According to r2SCAN, CaV2O6 [C2/m, monoclinic] ((001) biaxial strain, ε = -1.5%) has a unit-cell edge length b of 3.581 Å, a c of 7.219 Å, a crystal density of 3.150 g/cc, a mean nearest-neighbour (NN) spacing of 1.770 Å, a shortest O–X distance (X in the first shell) of 1.621 Å and a maximum distance from O to its first-shell neighbors of 2.006 Å. Measurements on CaV2O6 (C2/m) find a = 10.063, b = 3.674, c = 7.04 Å (powder, synchrotron X-ray diffraction, on the paper's own axes). At the r2SCAN level, Ti7MnGe4 [C2/m, monoclinic] ((001) biaxial strain, ε = -0.8%) shows a calculated electronic band gap of 0.0 eV. According to optPBE-vdW, Rb2InLuS4 [P2/m, monoclinic] has a directionally averaged hole effective mass (harmonic mean) of 0.577 m0. According to AM05, ordered AlSnSe0.5S1.5 [Fmm2, orthorhombic] has an atomic volume of 24 Å³/atom. According to PBEsol, Li2ZnSnSe2Te2 [C2] (on the lattice of Li2CdSnSe2Te2) has a frequency of the lowest Γ-point optical mode (negative values denote imaginary frequencies) of 55.04 cm-1. At the r2SCAN+SOC level, CrB-type YGe (uniaxial strain ∥ [100]: -2.4%) shows an average DOS within approximately ±0.2 eV of the Fermi level of 0.491 states/eV per atom, an average vF of 4.677 10⁵ m/s and an applied uniaxial stress (σ > 0 for tension) of -3.044 GPa. According to r2SCAN, ordered Ta0.5Nb0.5VO5 [Amm2, orthorhombic] has an atomic volume of 15 Å³/atom. According to TASK, LaScTa2O8 [C2, monoclinic] ((100) biaxial strain, ε = -3%) has a calculated minimum direct band gap of 4.857 eV. According to PBEsol, W2B [I4/mcm, tetragonal] (uniaxial strain ∥ [100]: +3%) (remark: without LO-TO splitting) has a highest optical phonon frequency at Γ of 579 cm-1. According to PBEsol, B3N2P [I-4m2, tetragonal] has a total (electronic + ionic) dielectric constant of 10. At the PBEsol level, CsKSn2O3 [C2, monoclinic] (constrained to the CsKPb2O3 lattice) shows a calculated electronic band gap of 1.4 eV. At the PBEsol level, InAlS3 [R3c, rhombohedral] shows a directionally averaged hole effective mass (harmonic mean) of 0.654 m0, a VRH shear modulus G of 39.39 GPa, a Young's modulus (Voigt–Reuss–Hill average) of 102.9 GPa, a stiffness matrix element C11 of 154.0 GPa and a stiffness matrix element C12 of 72.58 GPa. At the MS2 level, CrP2 [P-6m2, hexagonal] shows an atomic volume of 14 Å³/atom. At the AM05 level, ordered In0.6Al0.4P0.8As0.2 [R3m, rhombohedral] shows a CBM effective mass of 0.09 m0. At the MACE-MPA-0 (machine-learned potential) level, HfRhPtZn [I-4m2, tetragonal] (remark: without LO-TO splitting) shows a highest optical phonon frequency at Γ of 183 cm-1. At the PBEsol level, V6AlZn [Amm2, orthorhombic] shows a ΔHf of -0.1 eV per atom.